Compound; Space group; System; Method; Remark; Highest-frequency Γ mode without LO–TO splitting [cm^-1]; experimental value
ScTiRe4; F-43m; on the lattice of ScTiMn4; DFT-r2SCAN; without LO-TO splitting; 409; -
RbAu3Si; R3m; biaxial ε_∥ = +1.5%, (11-20) plane; DFT-PBEsol; without LO-TO splitting; 302; -
MoAu5; Cmmm; -; DFT-PBEsol; "not the ground state; without LO-TO splitting"; 169; -
CdPb3Ga4O10; P1; -; SevenNet-0 (machine-learned potential); without LO-TO splitting; 681; -
Ba2CN2BrI; Cm; -; DFT-r2SCAN; without LO-TO splitting; 2000; -
CuBiTiS4; Imma; -; PET-OMat-S (machine-learned potential); without LO-TO splitting; 321; -
BaAg2Si2; I4/mmm; constrained to the BaAg2Ge2 lattice; DFT-PBEsol; without LO-TO splitting; 298; -
Sn2PbSi; I-42d; -1% uniaxial strain along [110]; DFT-r2SCAN; without LO-TO splitting; 327; -
CaC2N2Se2; C2/c; +3.6% axial strain along [010] at fixed cross-section; DFT-HSE06; without LO-TO splitting; 2115; -
ZnPbSn2P3Sb; P1; biaxial ε_∥ = +1%, (100) plane; GAM; without LO-TO splitting; 309; -
graphite (C); P6_3/mmc; applied [11-20]–[0001] shear of +2.4%; BEEF-vdW; "doubtful: it relaxed to a cell whose proportions differ from the given one's by over 8%; without LO-TO splitting"; 1568; unstrained C (hexagonal graphite, P63/mmc): highest zone-centre phonon 1588 cm⁻¹ (infrared spectroscopy)
LiSr2AgO4; P4/mmm; +3% axial strain along [001] at fixed cross-section; rVV10; without LO-TO splitting; 544; -
NbWS4; C2/m; -; r2SCAN+rVV10; without LO-TO splitting; 406; -
Si4C3Ge; I-42m; +1% strain applied along the [110] axis; DFT-r2SCAN; without LO-TO splitting; 728; -
In2Al5P3As4; R3m; -3% strain applied along the [0001] axis; DFT-PBEsol; without LO-TO splitting; 459; -
LaCoAl5; P4/mmm; 6 GPa; optB88-vdW; without LO-TO splitting; 391; -
CaCuRuGe2; I-4m2; -; MACE-MPA-0 (machine-learned potential); without LO-TO splitting; 214; -
NiWF6; R-3; -; DFT-HSE06; without LO-TO splitting; 659; -
In3Ga2AlSb6; P-4m2; -; PET-OMat-S (machine-learned potential); without LO-TO splitting; 301; -
Na4H4TeS3; P1; -; DFT-PBEsol; without LO-TO splitting; 3894; -
Fe3GaAl2; P4/mmm; -; DFT-HSE06; "doubtful: it relaxed to a cell whose proportions differ from the given one's by over 8%; without LO-TO splitting"; 325; -
CaMgPd2Al2; P-3m1; -; GAM; "doubtful: it relaxed to a cell whose proportions differ from the given one's by over 8%; without LO-TO splitting"; 360; -
Sn3Se4Te2; P-3m1; -; rev-vdW-DF2; "doubtful: it relaxed to a cell whose proportions differ from the given one's by over 8%; without LO-TO splitting"; 208; -
BaSn2F6; Immm; -; DFT-PBEsol; without LO-TO splitting; 310; -